With GGA-PBE, we obtain for rhombohedral NiPt (R-3m, no. 166) a net magnetization of 0.49 μB per atom. Measurements on NiPt (disordered, Fm-3m) find a saturation moment per atom of 0.25 μB (disordered, vibrating sample magnetometer). With LDA, we obtain for tetragonal MgSnO2 (P4mm, no. 99) an electron effective mass m* of 0.48 mₑ. Calculations on orthorhombic TaMoO4 (Cmmm, no. 65) with revPBE (remark: doubtful: the cell isn't fully relaxed) yield an enthalpy of formation of -2.18 eV atom⁻¹. Calculations on rhombohedral ordered Ga0.5Al0.5P (R3m, no. 160) (with the lattice vectors of GaAlAs2) with GGA-PBE (remark: without LO-TO splitting) yield a top zone-centre optical mode of 362 cm^-1. Calculations on an atomically thin sheet of Ti3SeS5 with GGA-PBE yield a vacuum work function of 5.53 eV. Calculations on an atomically thin sheet of HfSnS2Se2 (isotropic in-plane strain of +1.6%) with GGA-PBE (remark: doubtful: the gap is so narrow that the bands may be crossed or inverted) yield a calculated direct band gap of 0.871 eV. Calculations on a sheet of MoS2 with LDA yield a CBM depth below vacuum of 4.29 eV. Calculations on monoclinic LiAgN2O4 (Cm, no. 8) with SevenNet-l3i5+D3(BJ) (machine-learned potential) yield an enthalpy of formation of -0.58 eV atom⁻¹. With HSE06@PBE, we obtain for orthorhombic InGaAlN3 (Imm2, no. 44) a calculated band gap of 2.34 eV. Calculations on trigonal NaCaLaI6 (P312, no. 149) with r2SCAN+rVV10 yield a hole effective mass mh* harmonically averaged over directions of 0.887 mₑ. Calculations on δ-lithium aluminum oxide with GGA-PBEsol yield a static relative permittivity of 14.4. With MACE-MPA-0 (machine-learned potential), we obtain for cubic ordered Mo0.5W0.5Co2 (F-43m, no. 216) (remark: without LO-TO splitting) a top zone-centre optical mode of 325 cm^-1. With GGA-PBE, we obtain for tetragonal TaSbSe5 (I4mm, no. 107) a D(E) averaged from about 0.2 eV below to about 0.2 eV above EF of 0.433 states/eV per atom. Calculations on TaVS5 (I4mm) (at 0.5 GPa) with GGA-PBE yield an a of 6.313 Å, a unit cell dimension c of 11.09 Å, a ρ_calc of 2.947 g/cm3, a mean nearest-neighbour (NN) spacing of 2.229 Å, a minimum first-shell distance around Ta of 2.256 Å and a d_max from Ta to its first coordination shell of 2.353 Å. With GGA-PBEsol, we obtain for tetragonal Hg3S2Se (I-4m2, no. 119) an enthalpy of formation of -0.18 eV atom⁻¹. Calculations on Sn2Ge3Si3 (P3m1) (at 2 GPa) with LDA yield an atomic volume of 22.8 Å³/atom. Calculations on rhombohedral GdScTe2 (R-3m, no. 166) (-1.6% uniaxial strain parallel to [1-100]) with GGA-PBE (remark: doubtful) yield a D(E) averaged from about 0.2 eV below to about 0.2 eV above EF of 0.995 states/eV per atom and a spin polarization P close to the Fermi level of -44.18 %. With GGA-PBEsol, we obtain for orthorhombic ordered Ta1.5Nb0.5O5 (Amm2, no. 38) (-3.6% (001) biaxial strain, out-of-plane dimension fixed) an electron effective mass m* of 1.28 mₑ. Calculations on D03 Cr3Al with GGA-PBE (remark: doubtful) yield a net magnetization of 0.73 μB per atom. With GGA-PBEsol, we obtain for rhombohedral cesium germanium triiodide (CsGeI3) (R3m, no. 160) an a of 8.269 Å, a unit cell dimension c of 10.50 Å, a ρ_calc of 4.697 g/cm3, a mean nearest-neighbour (NN) spacing of 3.039 Å, a minimum first-shell distance around I of 2.765 Å and a d_max from I to its first coordination shell of 2.765 Å. Measurements on CsGeI3 (R3m) find a = 8.358, c = 10.61 Å (293 K, diffraction). Calculations on trigonal AgSbOS (P3m1, no. 156) with GGA-PBEsol yield a hole effective mass mh* harmonically averaged over directions of 0.766 mₑ. With GGA-PBEsol, we obtain for TaSbO5 (I4mm) a min. optical phonon freq. at Γ (imag. as negative) of -149.6 cm^-1, an average high-frequency dielectric constant of 3.559 and a mean long-wavelength refractive index of 1.887. With GFN1-xTB (tight binding), we obtain for Pb2SiSe4 (P21/c) (-0.75% biaxial strain in the (001) plane) a strain-induced change in total energy of 0.344 meV per atom and a ⟨σ∥⟩ (tension positive) of -0.283 GPa. With GFN1-xTB (tight binding), we obtain for rhombohedral PbGeSi4N8 (R3m, no. 160) a hole effective mass mh* harmonically averaged over directions of 2.939 mₑ, a Hill shear modulus of 143.9 GPa, a Young's modulus E in the Hill approximation of 345.4 GPa, a second-order elastic constant C11 of 397.0 GPa and a second-order elastic constant C12 of 92.13 GPa. Calculations on an atomically thin sheet of IrRuCl6 (uniaxial Δa/a0 = -1%, with a the shortest lattice vector) with HSE yield a net magnetization of 0.12 μB per atom. Calculations on Cu2GaAlO4 (P-3m1) with GGA-PBEsol yield a second-order elastic constant C33 of 538.9 GPa and a second-order elastic constant C44 of 33.48 GPa. With GGA-PBE, we obtain for B1 sodium hydride (under biaxial strain of -1% in the (001) plane) a min. optical phonon freq. at Γ (imag. as negative) of 464.2 cm^-1 and an average high-frequency dielectric constant of 3.133. With PET-OMAD-S (machine-learned potential), we obtain for Ta2NbSi6 (C222) (+4.5% shear strain between [100] and [001]) a strain-induced change in total energy of 10.76 meV per atom and a τ of 5.380 GPa. With SevenNet-0 (machine-learned potential), we obtain for monoclinic ordered Zr0.5Hf0.5O2 (P2_1, no. 4) an atomic volume of 11.9 Å³/atom. Calculations on orthorhombic AlB3P4 (Imm2, no. 44) with GFN1-xTB (tight binding) (remark: doubtful: it relaxed to a cell whose proportions differ from the given one's by over 8%) yield an atomic volume of 19.2 Å³/atom. With GGA-PBEsol, we obtain for Cu2ZnSnSe4 (I-42m) (at 2 GPa) a volumetric change of -2.792 %. With PET-MAD-S 1.6 (machine-learned potential), we obtain for orthorhombic TiNbSi2 (Immm, no. 71) (under biaxial strain of -0.5% in the (001) plane) an atomic volume of 15.0 Å³/atom.